Computed values

Task: estimate the r2SCAN result for Ti2NbN3 in C2/m (+3.6% shear strain between [010] and [100]).
Answer: theoretical VBM–CBM gap 0.00 eV

Task: estimate the r2SCAN result for Cd2HgS2Se in P3m1 (+1.6% biaxial strain in the (0001) plane) (remark: without LO-TO splitting).
Answer: highest-frequency Γ mode without LO–TO splitting 276 cm-1

Task: estimate the PBE result for La2AgInSb4 in P-4m2 (at 3 GPa).
Answer: DOS within ~0.2 eV of EF 0.464 states/eV per atom

Q: What does PBE+rVV10L give for CCrMoN in P3m1 (+2% biaxial strain in the (0001) plane)?
A: The theoretical VBM–CBM gap is 0.00 eV.

Task: estimate the r²SCAN+D3(BJ) result for SrPbBr4 in P4/nmm (at 4 GPa).
Answer: dilatation ΔV/V -13.26 %

Q: What does r2SCAN give for S4SnTi in P-3m1 (remark: doubtful: it includes the strain energy of another functional's geometry)?
A: The ΔHf is -0.98 eV per atom.

Q: What does HSEsol give for Ga2AlP2Sb in Imm2 (on the lattice of Ga2AlAs2Sb)?
A: The theoretical lowest direct bandgap is 1.192 eV.

Task: estimate the LDA result for O6Pb2SnTi in Fm-3m.
Answer: reciprocal of the direction-averaged inverse hole effective mass 0.490 m₀

Task: estimate the rev-vdW-DF2 result for BrGePPb in Pmn21 (-2% biaxial strain in the (010) plane).
Answer: total energy per atom referenced to zero strain 5.057 meV per atom and direction-averaged in-plane stress σip (positive for tension) -1.593 GPa

Q: What does PET-OMat-S (machine-learned potential) give for Ga2InN2Sb in I-4m2?
A: The shear modulus (VRH average) is 17.34 GPa, the E_VRH is 48.59 GPa, the second-order elastic constant C11 is 102.1 GPa, the second-order elastic constant C12 is 79.05 GPa, the second-order elastic constant C13 is 70.35 GPa and the second-order elastic constant C33 is 94.86 GPa.

In the lab, unstrained SiO2 (P42/mnm) shows an optical gap of 8.75 eV (single crystal, 290 K, optical absorption threshold).
Task: estimate the revPBE+D3(BJ) result for orthorhombic tridymite (silica) in C2221 (+4.5% uniaxial strain along [010]).
Answer: theoretical lowest direct bandgap 5.906 eV

Task: estimate the PBEsol result for Ba2O6TiZr in Fm-3m (+0.5% uniaxial strain along [110]).
Answer: softest optical mode frequency at q = 0 (negative if unstable) 106.3 cm-1